Computed values

PBE predicts that tetragonal RbSnClI₂ (space group P4/mmm) (at 4 GPa) has a mean atomic volume of 37.3 Å³ per atom.
MACE-MPA-0+D3(BJ) (machine-learned potential) predicts that In2GaAlO6 (space group P-6m2) (+1.6% uniaxial strain along [0001]) has a mean atomic volume of 11.5 Å³ per atom.
PBEsol predicts that tetragonal Ta₂Si (ditantalum silicide) (space group I4/mcm) has a mean atomic volume of 15.8 Å³ per atom.
PBEsol gives cubic ordered GaSb₀.₇₅P₀.₂₅ (space group P-43m) a mean atomic volume of 26.3 Å³ per atom.
r²SCAN+D3(BJ) predicts that orthorhombic ZrSe₂ (zirconium(IV) selenide) (space group Pca2₁) has a mean atomic volume of 23.0 Å³ per atom.
PET-OMat-S (machine-learned potential) gives CrTi4NbN6 (space group P-3m1) a mean atomic volume of 9.7 Å³ per atom.
PBEsol predicts that monoclinic Na₄RuIrO₆ (space group C2) (+1% [100] uniaxial strain) has a mean atomic volume of 11.2 Å³ per atom.
SevenNet-l3i5 (machine-learned potential) predicts that orthorhombic RuTaO₄ (space group Cmmm) has a mean atomic volume of 11.4 Å³ per atom.
MACE-MPA-0 (machine-learned potential) predicts that Cd2AsI (space group P-6m2) (at 2 GPa) has a mean atomic volume of 27.2 Å³ per atom.
PBEsol+D3(BJ) predicts that hexagonal ZnSe (zinc monoselenide) (space group P6₃mc) has a mean atomic volume of 21.8 Å³ per atom. Experiment gives ZnSe (F-43m) a volume of 22.76 Å³/atom (diffraction).
PBEsol predicts that spinel MnTi₂O₄ has a mean atomic volume of 10.8 Å³ per atom.
PBEsol gives rhombohedral ordered GaP₀.₂As₀.₈ (space group R3m) (biaxial ε_∥ = +1.5%, (0001) plane) a mean atomic volume of 22.7 Å³ per atom.